DFT results

Crystal  Space group  experiment  Functional  Remark  Result
niobium vanadium oxide NbV3O6  #146  -  r2SCAN+U  -  lead of parallel spins over the best other order -120 meV per magnetic atom
B3O3S  #2  -  r2SCAN+rVV10  -  magnetic moment 0.00 μB per atom
chalcopyrite AgAlS2  I-42d  volume = 20.80 Å³/atom (diffraction)  HSEsol  -  volume 20.7 Å³ per atom
PaCo2Be2  I4/mmm  -  DFT (PBE)  -  formation energy -0.29 eV per atom
La2SeF4  #166  -  HSE06 hybrid DFT  -  calculated band gap 4.30 eV
ordered Ta0.5Nb0.5S2  #187  -  r2SCAN+rVV10  the magnetic order is undecided  largest atomic moment 0.44 μB; size of the spin polarisation at Fermi level 59 %
dichlorine hexaoxide ((ClO2)ClO4)  #9  -  r2SCAN+D4  -  magnetic moment 0.00 μB per atom
full-Heusler ErPd2Bi  -  -  the learned potential PET-OMat, at its own relaxed structure and not DFT's  -  volume, as a learned potential alone relaxes it 20.74 Å³ per atom; formation energy, as a learned potential alone relaxes it -0.699 eV per atom; energy above rivals, as a learned potential alone relaxes it 102 meV per atom